Computed values

CaGaAl2As (P3m1), -1% uniaxial strain along [0001]
functional: revTPSS
density of states within about 0.2 eV of the Fermi level: 0.220 states/eV per atom

iron (Fm-3m)
functional: r2SCAN
remark: doubtful
elastic constant C44: 281.2 GPa
Poisson's ratio (Hill average): 0.250
longitudinal speed of sound in a polycrystal: 7.842 km/s
transverse speed of sound in a polycrystal: 4.528 km/s
elastic Debye temperature: 696.6 K
experiment: Fe (856-layer polytype, Im-3m): Debye temperature 455 K (calorimetric, from temperature where cv = 2.856R); Fe (Im-3m): longitudinal speed of sound 5940 m/s, or 5.94 km/s (298 K), transverse speed of sound 3.26 km/s (polycrystal); Fe (α): Poisson's ratio 0.29 (298 K, isotropic solid)